First-principles data

According to a search for hops corrected in HSE06 (with a learned potential, which alone relaxed some or all structures), Ba₄Mo₃O₁₀ [I4/mmm, no. 139] has a migration barrier for interstitial Cu along the easiest path, by HSE06 of 0.172 eV.
According to DFT-r2SCAN, hcp cobalt metal [P6₃/mmc, no. 194] has a volume of 10.6 Å³/atom. Measurements on Co (P63/mmc) find a volume of 11.07 Å³/atom (diffraction).
According to DFT-r2SCAN, BaO₈Ru₂ [C2/m, no. 12] (remark: the crystal is unstable) has an energy to give off O2 of -1.04 eV per molecule.
According to DFT-r2SCAN, Au₃CaGa₃ [P2₁/m, no. 11] has a magnetic moment of 0.00 μB/atom.
At the DFT-HSE06 level, N₆WZr₃ [Iba2, no. 45] shows a calculated least direct gap of 2.39 eV and a calculated band gap with spin-orbit coupling of 2.36 eV.
At the HSE06+D3 level, Cd2TeSe [P-4m2] shows a calculated least direct gap of 1.42 eV, a calculated band gap with spin-orbit coupling of 1.18 eV, a density of 5.87 g/cm³ and an energy above competing phases of 15 meV/atom.
According to DFT-r2SCAN, a dilute Ag impurity in MoW [Fd-3m, no. 227] has a heat of solution of Ag of 2.33 eV, a heat of solution of Ag at saturation of 2.33 eV and a change of volume by one atom of Ag of 0.9 Å³.
According to G0W0@r2SCAN, with the vacuum from r2SCAN, the (010) surface plane of orthorhombic magnesium germanium nitride [Pna2₁, no. 33] (against: GaN) has an ionisation energy by G0W0 of 7.05 eV and an electron affinity by G0W0 of 2.42 eV.